double perovskite MnCoLa2O6 (P2_1/c) was studied in r2SCAN+U and PBEsol+U, where its electronic permittivity equals 7.92, its ionic permittivity equals 17.5, its refractive index equals 2.81, its birefringence equals 0.030, its reflectance below the gap equals 0.226 and its electronic polarisability equals 19.7 Å³ per formula unit. Experiment gives it an electronic permittivity of 3.84 (monoclinic double perovskite, ceramic, 300 K, infrared reflectivity). Sr2MnZrS5 (Cmc21) was studied in r2SCAN and PBEsol+U, where its electronic permittivity equals 6.83, its ionic permittivity equals 19.0, its refractive index equals 2.61, its birefringence equals 0.280, its reflectance below the gap equals 0.199 and its electronic polarisability equals 33.1 Å³ per formula unit. Within HSE06, ZnCo(PO4)(OH) (P-1) is found to have an electronic permittivity of 2.69, a refractive index of 1.64, a birefringence of 0.039, a reflectance below the gap of 0.059 and an electronic polarisability of 9.15 Å³ per formula unit. Within r2SCAN and r2SCAN+rVV10, MgCaBaSb2 (Cmc2_1) is found to have an electronic permittivity of 9.14, an ionic permittivity of 7.45, a refractive index of 3.02, a birefringence of 0.045, a reflectance below the gap of 0.253 and an electronic polarisability of 28.8 Å³ per formula unit. Ba4SrAu2O8 (I4/mmm) was studied in HSE06, where its electronic permittivity equals 4.20, its refractive index equals 2.05, its birefringence equals 0.149, its reflectance below the gap equals 0.119 and its electronic polarisability equals 31.5 Å³ per formula unit. Cs2KMnC6N6 (P2_1/c) was studied in HSE06, where its electronic permittivity equals 2.31, its refractive index equals 1.52, its birefringence equals 0.018, its reflectance below the gap equals 0.043 and its electronic polarisability equals 25.7 Å³ per formula unit. Zn2GeSiP4 (I-4) was studied in r2SCAN, where its electronic permittivity equals 10.0, its ionic permittivity equals 1.71, its refractive index equals 3.17, its birefringence equals 0.032, its reflectance below the gap equals 0.270 and its electronic polarisability equals 27.8 Å³ per formula unit. Within HSE06, RbBa2N15 (P2/c) is found to have an electronic permittivity of 2.91, a refractive index of 1.71, a birefringence of 0.119, a reflectance below the gap of 0.068 and an electronic polarisability of 26.8 Å³ per formula unit. Within HSE06, AlLa2N3 (C2/c) is found to have an electronic permittivity of 6.75, a refractive index of 2.60, a birefringence of 0.091, a reflectance below the gap of 0.197 and an electronic polarisability of 14.4 Å³ per formula unit. Within r2SCAN+U and HSE06, NbMnF6 (P-1) is found to have an electronic permittivity of 2.28, an ionic permittivity of 4.95, a refractive index of 1.51, a birefringence of 0.024, a reflectance below the gap of 0.041 and an electronic polarisability of 8.47 Å³ per formula unit. Al2GaP3 (Cc) was studied in HSE06, where its electronic permittivity equals 7.76, its refractive index equals 2.78, its birefringence equals 0.002, its reflectance below the gap equals 0.222 and its electronic polarisability equals 20.3 Å³ per formula unit. Within r2SCAN and HSE06, MgEuF4 (Cmcm) (remark: has imaginary modes) is found to have an electronic permittivity of 2.22, a refractive index of 1.49, a birefringence of 0.036, a reflectance below the gap of 0.039, an electronic polarisability of 5.56 Å³ per formula unit and a highest polar longitudinal frequency of 652 cm-1. YCuSe2 (C2/m) was studied in r2SCAN, where its electronic permittivity equals 8.20, its ionic permittivity equals 6.11, its refractive index equals 2.86, its birefringence equals 0.098, its reflectance below the gap equals 0.233 and its electronic polarisability equals 15.6 Å³ per formula unit. Na2Se2 (P63/mmc) was studied in HSE06, where its electronic permittivity equals 4.57, its refractive index equals 2.14, its birefringence equals 0.473, its reflectance below the gap equals 0.131 and its electronic polarisability equals 12.8 Å³ per formula unit. Within HSE06, YCsP2O7 (P2_1/c) is found to have an electronic permittivity of 2.45, a refractive index of 1.57, a birefringence of 0.009, a reflectance below the gap of 0.049 and an electronic polarisability of 14.4 Å³ per formula unit. CaH4As2O8 (P-1) was studied in r2SCAN (remark: has imaginary modes), where its electronic permittivity equals 2.75, its refractive index equals 1.66, its birefringence equals 0.062, its reflectance below the gap equals 0.061, its electronic polarisability equals 14.3 Å³ per formula unit and its highest polar longitudinal frequency equals 3549 cm-1. Within HSE06, cubic perovskite PbRbF3 (Pm-3m) is found to have an electronic permittivity of 2.57, a refractive index of 1.60, a birefringence of 0.000, a reflectance below the gap of 0.054 and an electronic polarisability of 9.06 Å³ per formula unit. huntite-type NdAl3B4O12 was studied in r2SCAN, where its electronic permittivity equals 3.13, its ionic permittivity equals 8.81, its refractive index equals 1.77, its birefringence equals 0.075, its reflectance below the gap equals 0.077 and its electronic polarisability equals 18.2 Å³ per formula unit. Experimentally, it has a refractive index of 1.79 (huntite, in the basal plane). GaCuCl4 (P-42c) was studied in HSE06, where its electronic permittivity equals 2.97, its refractive index equals 1.72, its birefringence equals 0.050, its reflectance below the gap equals 0.071 and its electronic polarisability equals 14.2 Å³ per formula unit. Within r2SCAN, Y3InO6 (Cmc21) is found to have an electronic permittivity of 4.12, an ionic permittivity of 11.6, a refractive index of 2.03, a birefringence of 0.089, a reflectance below the gap of 0.116 and an electronic polarisability of 16.8 Å³ per formula unit. pyrite-type GeN2 (Pa-3) was studied in HSE06, where its electronic permittivity equals 6.36, its refractive index equals 2.52, its birefringence equals 0.000, its reflectance below the gap equals 0.187 and its electronic polarisability equals 3.92 Å³ per formula unit. GaMnLa3S7 (P6_3) was studied in r2SCAN and HSE06, where its electronic permittivity equals 6.26, its ionic permittivity equals 12.4, its refractive index equals 2.50, its birefringence equals 0.019, its reflectance below the gap equals 0.184 and its electronic polarisability equals 42.1 Å³ per formula unit. ScBr3 (R-3) was studied in HSE06, where its electronic permittivity equals 3.70, its refractive index equals 1.92, its birefringence equals 0.139, its reflectance below the gap equals 0.100 and its electronic polarisability equals 13.5 Å³ per formula unit. CrAg2F8 (P-1) was studied in r2SCAN+U and HSE06 (remark: has imaginary modes), where its electronic permittivity equals 4.12, its refractive index equals 2.03, its birefringence equals 0.682, its reflectance below the gap equals 0.116, its electronic polarisability equals 17.0 Å³ per formula unit and its highest polar longitudinal frequency equals 719 cm-1. Within r2SCAN, PbPdSiP4O14 (P2_1/m) is found to have an electronic permittivity of 3.25, an ionic permittivity of 6.42, a refractive index of 1.80, a birefringence of 0.107, a reflectance below the gap of 0.082 and an electronic polarisability of 25.7 Å³ per formula unit. Within r2SCAN+U+rVV10 and HSE06, MnH10C8O12 (P-1) (remark: has imaginary modes) is found to have an electronic permittivity of 2.85, a refractive index of 1.69, a birefringence of 0.406, a reflectance below the gap of 0.065, an electronic polarisability of 26.0 Å³ per formula unit and a highest polar longitudinal frequency of 3517 cm-1. PtK2 (Fm-3m) was studied in r2SCAN, where its electronic permittivity equals 4.61, its ionic permittivity equals 3.11, its refractive index equals 2.15, its birefringence equals 0.000, its reflectance below the gap equals 0.133 and its electronic polarisability equals 14.0 Å³ per formula unit. CsLi2(NH2)3 (Cmcm) was studied in HSE06, where its electronic permittivity equals 2.69, its refractive index equals 1.64, its birefringence equals 0.100, its reflectance below the gap equals 0.059 and its electronic polarisability equals 10.9 Å³ per formula unit. Within HSE06, AlGa2AsSe3 (Cm) is found to have an electronic permittivity of 7.04, a refractive index of 2.65, a birefringence of 0.060, a reflectance below the gap of 0.205 and an electronic polarisability of 26.9 Å³ per formula unit. V3O7 (Pmmn) was studied in r2SCAN+U+rVV10 and HSE06, where its electronic permittivity equals 4.42, its ionic permittivity equals 11.7, its refractive index equals 2.10, its birefringence equals 0.364, its reflectance below the gap equals 0.126 and its electronic polarisability equals 15.3 Å³ per formula unit. monoclinic Mo5UO16 was studied in r2SCAN+U and HSE06, where its electronic permittivity equals 6.00, its ionic permittivity equals 9.74, its refractive index equals 2.45, its birefringence equals 0.612, its reflectance below the gap equals 0.176 and its electronic polarisability equals 43.8 Å³ per formula unit. Within HSE06, BiCs3 (Fm-3m) is found to have an electronic permittivity of 7.03, a refractive index of 2.65, a birefringence of 0.000, a reflectance below the gap of 0.205 and an electronic polarisability of 31.2 Å³ per formula unit.